Computed values

MACE-MPA-0+D3(BJ) (machine-learned potential) run on TaInYKO6 (P4mm) finished: formation energy = -2.7 eV atom⁻¹
DFT (PBEsol) run on Al3Ga3N5P (Cm) finished: average DOS within approximately ±0.4 eV of the Fermi level = 0.020 states/eV per atom
SevenNet-0 (machine-learned potential) run on AgAsO2 (C2/m) finished: mean atomic volume = 17 Å³ per atom
DFT (LDA) run on AlCo (R-3m), +0.75% uniaxial deformation along [11-20] finished: average DOS within approximately ±0.2 eV of the Fermi level = 0.988 states/eV per atom, average electron speed at the Fermi level = 3.282 10⁵ m/s, near-E_F spin polarization = -12.07 %, highest spin magnetic moment among all atomic sites = 0.491 Bohr magnetons
DFT (PBEsol) run on Sn2GeSiO8 (P3) finished: harmonic average of the effective mass of holes over crystal directions = 3.252 m0
DFT (PBE) run on AlCoFe2 (P4/mmm) finished: mean atomic volume = 12 Å³ per atom
PET-OMAD-S (machine-learned potential) run on zinc-blende AlAs (F-43m) finished: mean atomic volume = 23 Å³ per atom [experiment: volume = 22.67 Å³/atom (diffraction)]
DFT (PBE) run on SnGaNb6 (Pm-3) finished: mean atomic volume = 18 Å³ per atom
SevenNet-l3i5 (machine-learned potential) run on V2N (I4_1/amd) finished: formation energy = -0.9 eV atom⁻¹ [experiment: V2N (P-31m): formation enthalpy = -264.5 kJ/mol (298 K)]
DFT (r2SCAN) run on TaGe (Fm-3m) finished: average DOS within approximately ±0.2 eV of the Fermi level = 0.573 states/eV per atom
DFT (LDA) run on TiRuBi2O6 (R3) (remark: doubtful: the gap is so narrow that the bands may be inverted) finished: conduction-band effective mass = 0.26 m0
DFT (LDA) run on Bi2AlPbLi (Pmmm) finished: first-shell Pb bond distance (max.) = 3.432 angstrom
PBE+D3(BJ) run on WSSe (P-6m2), -0.8% biaxial strain in the (0001) plane (remark: without LO-TO splitting) finished: maximum zone-center phonon frequency (no LO-TO splitting) = 432 1/cm [experiment: WSSe (P3m1): highest zone-centre phonon = 422 cm⁻¹ (film, 1 layer, 10 K, Raman)]
PET-OMat-S (machine-learned potential) run on MnSrO3 (Pm-3m) finished: bulk modulus B = 122 GPa [experiment: MnSrO3 (6-layer polytype, P63/mmc): bulk modulus = 143.7 GPa (powder, synchrotron XRD in diamond anvil cell)]
DFT (PBE) run on Ga2Ni21B6 (Fm-3m) finished: a-axis length = 10.46 angstrom
AM05 run on Zr3HfO8 (P-4m2) finished: calculated minimum direct energy gap = 4.113 eV
DFT (PBEsol) run on NbLiO2 (P6_3/mmc), under biaxial strain of +3% in the (0001) plane (remark: doubtful) finished: conduction-band effective mass = 0.68 m0
SCAN run on Sn2GeC (P-4m2) finished: average DOS within approximately ±0.2 eV of the Fermi level = 0.153 states/eV per atom, average electron speed at the Fermi level = 4.071 10⁵ m/s
DFT (PBEsol) run on SnRuSr2O6 (C2/m), -0.5% uniaxial deformation along [100] finished: average DOS within approximately ±0.2 eV of the Fermi level = 0.487 states/eV per atom, near-E_F spin polarization = -99.17 %, highest spin magnetic moment among all atomic sites = 1.371 Bohr magnetons, E_strain = 0.196 meV per atom, longitudinal stress in uniaxial tension (+) or compression (−) = -0.897 GPa
DFT (r2SCAN) run on HfCO4 (Pmmm), under 5 GPa finished: mean atomic volume = 10 Å³ per atom
DFT (LDA) run on NbLaSe6, ultrathin sheet finished: formation energy = -0.8 eV atom⁻¹
DFT (PBE) run on BaSrZr2O6 (Amm2) (remark: without LO-TO splitting) finished: maximum zone-center phonon frequency (no LO-TO splitting) = 727 1/cm
PET-OMat-S (machine-learned potential) run on TiWO4 (Cmmm), under biaxial strain of +2% in the (010) plane (remark: doubtful: it relaxed to a cell whose proportions differ from the given one's by over 8%) finished: mean atomic volume = 12 Å³ per atom
DFT (PBEsol) run on In4Cu (C2/m) finished: mean atomic volume = 22 Å³ per atom